crystal & space group & system & method & remark & result & lab value \\
\hline
tetragonal YCuOS & P4/nmm & P = 5 GPa & PBEsol & without LO-TO splitting & ω$_{max}$(Γ) 569 cm^-1 & - \\
Sc2SiGe & Amm2 & +1.12% shear strain between [010] and [001] & PET-OMAD-S (machine-learned potential) & - & softest optical mode frequency at q = 0 (negative if unstable) 146.7 cm^-1 & - \\
3R delafossite YCuO$_2$ & - & +2% strain along the [11$\bar{2}$0] axis, no transverse cell relaxation & r2SCAN & - & average nearest-neighbour interatomic distance 1.932 Å; minimum first-shell distance around Y 2.287 Å; longest Y–neighbour distance in the first coordination sphere 2.304 Å & - \\
rhombohedral Pb$_3$Zn$_2$Se$_5$ & R3m & in the Pb$_3$Zn$_2$S$_5$ lattice & HSE06 & - & calculated E$_g$ 0.8 eV & - \\
hexagonal LuTaAs$_2$ & P6$_3$/mmc & - & mBEEF & - & E$_f$ -0.8 eV per atom & - \\
trigonal AcCuTeO$_6$ & P312 & [11$\bar{2}$0]–[0001] shear strain: +1.2% & HSE06 & without LO-TO splitting & ω$_{max}$(Γ) 732 cm^-1 & - \\
hexagonal TiRhSi & P6$_3$/mmc & - & PET-OMAD-S (machine-learned potential) & - & softest optical mode frequency at q = 0 (negative if unstable) 77.24 cm^-1 & - \\
tetragonal Li$_2$PbGeSe$_4$ & I$\bar{4}$2m & - & SOGGA11-X & - & calculated minimum direct band gap 4.054 eV & - \\
vacancy-ordered double perovskite Rb2SnCl6 & Fm-3m & - & PBEsol & - & E$_f$ -1.5 eV per atom & formation enthalpy -1529 kJ/mol (single crystal, 298 K) \\
CaSiN2 & I-42d & - & r2SCAN & - & electron band mass 1.34 m_0 & - \\
AlB2N3 & P3m1 & at 4.5 GPa & r2SCAN & - & volume change -1.478 % & - \\
fluorite calcium difluoride & - & - & AFQMC & - & cell volume per atom 14 Å3/atom & volume 13.58 Å³/atom (diffraction) \\
orthorhombic silver thioaluminate (AgAlS$_2$) & Pna2$_1$ & - & r2SCAN & - & cell volume per atom 21 Å3/atom & AgAlS2 (P3m1): volume 18.14 Å³/atom (diffraction) \\
orthorhombic InGa$_4$As$_2$Sb$_3$ & Imm2 & -1% isotropic strain within the (001) plane & PBEsol & - & softest optical mode frequency at q = 0 (negative if unstable) 38.15 cm^-1 & - \\
tetragonal CaZnSi & P4/nmm & - & r2SCAN & - & mass per unit volume 3.628 g/cm³; average nearest-neighbour interatomic distance 2.744 Å; lattice parameter along the a axis 4.203 Å; c 6.921 Å; mean distance d$_{avg}$ of the 12 nearest atoms from the Zn site 2.878 Å & - \\
orthorhombic VHf$_2$NbC$_4$ & Cmmm & in the VTa$_2$NbC$_4$ lattice & LDA & - & electronic density of states near the Fermi level (within about 0.2 eV) 0.383 states/eV per atom & - \\
tetragonal TaGe & I4$_1$md & - & r2SCAN & without LO-TO splitting & ω$_{max}$(Γ) 256 cm^-1 & - \\
cubic strontium titanium trioxide & - & - & r2SCAN+D3(BJ)-ATM & without LO-TO splitting & ω$_{max}$(Γ) 540 cm^-1 & highest zone-centre phonon 546.1 cm⁻¹ (cubic perovskite, single crystal, 300 K, FTIR reflectivity) \\
tetragonal SrScAg$_2$ & P4/mmm & - & HSE06 & doubtful: it includes the strain energy of another functional's geometry & E$_f$ -0.2 eV per atom & - \\
monoclinic barium aluminum oxide (BaAl$_2$O$_4$) & C2 & under uniaxial strain of -3.6% in the [001] direction & PBEsol & - & average transverse strain 1.314 % & - \\
hexagonal InAlO$_3$ & P6$_3$/mmc & P = 3 GPa & r2SCAN & - & softest optical mode frequency at q = 0 (negative if unstable) 97.50 cm^-1 & - \\
monoclinic GaB$_4$As$_5$ & Cm & - & PET-MAD-S 1.6 (machine-learned potential) & - & softest optical mode frequency at q = 0 (negative if unstable) 98.12 cm^-1 & - \\
tetragonal Ba$_4$Hf$_3$PbO$_{12}$ & P4/mmm & - & LAK & - & cell volume per atom 15 Å3/atom & - \\
BaCuIn3 & Pm-3m & - & HSE06 & - & electronic density of states near the Fermi level (within about 0.2 eV) 0.582 states/eV per atom & - \\
orthorhombic In$_4$GaPAs$_4$ & Imm2 & - & r2SCAN & - & lattice parameter along the a axis 4.218 Å; b-axis length 4.228 Å; c 29.97 Å; mass per unit volume 5.342 g/cm³; average nearest-neighbour interatomic distance 2.573 Å; minimum first-shell distance around In 2.574 Å & - \\
cubic V$_6$CoPd & Pm$\bar{3}$ & - & PBEsol & doubtful & electron-phonon coupling strength λ 0.810; electron mean free path (EMFP) at 300 K 1.456 nm & - \\
orthorhombic Ca$_2$Pd$_4$SiGeSb$_2$ & Amm2 & - & SevenNet-0 (machine-learned potential) & - & E$_f$ -0.7 eV per atom & - \\
cubic Rb$_3$TeH & Pm$\bar{3}$m & - & r2SCAN & - & low-frequency dielectric constant 10 & - \\
monoclinic Na$_2$Ga$_2$SSe$_3$ & C2 & - & PBEsol & - & cell volume per atom 25 Å3/atom & - \\
CaSiAs2 & I-42d & - & PBEsol0 & - & calculated minimum direct band gap 2.609 eV & - \\
tetragonal ScZrRh$_2$ & P4/mmm & - & r2SCAN & - & E$_f$ -0.9 eV per atom & - \\
tetragonal MgPt$_2$In & I4/mmm & +1.5% isotropic strain within the (001) plane & SevenNet-l3i5 (machine-learned potential) & without LO-TO splitting & ω$_{max}$(Γ) 253 cm^-1 & - \\